Within r²SCAN, NaSiBO4 (No. 82) is found to have a volume per atom of 11 Å^3/atom. In the lab, NaSiBO4 (P63) shows a volume of 10.25 Å³/atom (diffraction).